Simulation summary

[DFT (r2SCAN)] Be2SiON2 [#36]: calculated band gap E_g = 6.3 eV
[hybrid DFT (HSE06)] Cu3KS2 [#164]: calculated band gap E_g = 2.4 eV; vs observed: Cu3KS2 (C2/m): band gap 1.46 eV (powder, UV-vis absorption)
[DFT (r2SCAN)] Ba2BC2N2(CN) [Cm]: calculated band gap E_g = 1.8 eV
[hybrid DFT (HSE06)] BiSrS2F [#129]: calculated band gap E_g = 1.2 eV; vs observed: optical gap 1.07 eV (at an unstated temperature, by optical absorption, on a powder)
[DFT (r2SCAN)] SrBe2BO7P [#7]: calculated band gap E_g = 6.5 eV
[hybrid DFT (HSE06)] Mg3PN [#167]: calculated band gap E_g = 2.4 eV
[DFT (r2SCAN)] CuNi2Ti [#139]: calculated band gap E_g = 0.0 eV
[hybrid DFT (HSE06)] ThNI (thorium nitride iodide) [#129]: calculated band gap E_g = 3.8 eV
[r2SCAN+rVV10] Mn4NiMg3La8O24 [#148]: calculated band gap E_g = 1.8 eV
[r2SCAN+rVV10] RuLi2H8 [#1]: calculated band gap E_g = 3.5 eV
[rev-vdW-DF2] BiSbSi2Se6 [#146]: calculated band gap E_g = 0.4 eV
[an optimally tuned hybrid] BePO2N [#9]: calculated band gap E_g = 9.6 eV